First-principles data

LuPt2Si (Pnma), axes c < b < a; r²SCAN; lattice parameter a 7.171 Å; cell parameter along the b axis 6.930 Å; c lattice constant 5.420 Å
beryllium-substituted bulk AlN in the graphite-like hexagonal phase (sheets held planar, 12.5% of cations substituted, compensated by removing 4.17% of the nitrogen), stress-free, one quasi-random Al42Be6N46 cell; r²SCAN (remark: not checked against measurements); lattice parameter a 3.276 Å; c-axis lattice constant 4.117 Å
NiAs-type LaI; PBEsol (remark: the structure isn't fully relaxed; without dispersion, so weakly bound layers or chains may lie too far apart); lattice parameter a 3.912 Å; c lattice constant 9.448 Å [lab value: a = 3.929, c = 9.712 Å (diffraction)]
layered hexagonal (held flat) GaN with Ca on 8.33% of the cation sites and Si on 8.33% of the cation sites, stress-free, one quasi-random Ga40Ca4Si4N48 cell; r²SCAN (remark: not checked against measurements); lattice parameter a 3.363 Å; c-axis lattice constant 4.607 Å
zb-GaN:Gd with Gd on 25% of cation sites, stress-free, one quasi-random Ga36Gd12N48 cell; r²SCAN (remark: not checked against measurements); lattice parameter a 4.702 Å
polar orthorhombic HfO2 (space group 29) with a cation-site Ti fraction of 12.5%, (111) film at +2% biaxial strain, one quasi-random Hf28Ti4O64 cell; r²SCAN (remark: not checked against measurements); lattice parameter a 5.325 Å; cell parameter b 5.022 Å; c-axis lattice constant 5.061 Å
polar o-ZrO2 with 6.25% of the cations replaced by Er and 1.56% of the O sites left vacant as compensation, (001) film at -2% biaxial strain, one quasi-random Zr30Er2O63 cell; LDA (remark: not checked against measurements); lattice parameter a 5.115 Å; cell parameter b 4.930 Å; c-axis lattice constant 5.134 Å
NiSi (Pnma, #62); r²SCAN; lattice parameter a 5.109 Å; cell parameter along the b axis 3.343 Å; c lattice constant 5.572 Å [lab value: a = 5.173, b = 3.338, c = 5.605 Å (diffraction, on the paper's own axes)]
Sr-substituted ZnO in the layered hexagonal phase, kept flat, with Sr at 4.17% cation-site occupancy, stress-free, one quasi-random Zn46Sr2O48 cell; PBEsol (remark: not checked against measurements); lattice parameter a 3.438 Å; c-axis lattice constant 4.528 Å
ZB GaN containing germanium dopants on 6.25% of cation sites and compensating cation vacancies at a site fraction of 2.08%, stress-free, one quasi-random Ga44Ge3N48 cell; r²SCAN (remark: not checked against measurements); lattice parameter a 4.495 Å
CuBi (Pmma, #51), axes b < a < c; r²SCAN (remark: without dispersion, so weakly bound layers or chains may lie too far apart); lattice parameter a 5.141 Å; cell parameter along the b axis 4.243 Å; c lattice constant 8.249 Å [lab value: a = 5.189, b = 4.231, c = 7.867 Å (orthorhombic, Co2InTb type, 100 K, Pmma setting, synchrotron powder XRD, on the paper's own axes)]
SrPd5 (P6/mmm, #191); r²SCAN; lattice parameter a 5.4112 Å; c lattice constant 4.3923 Å [lab value: a = 5.411, c = 4.416 Å (Cu5Ca type, X-ray diffraction)]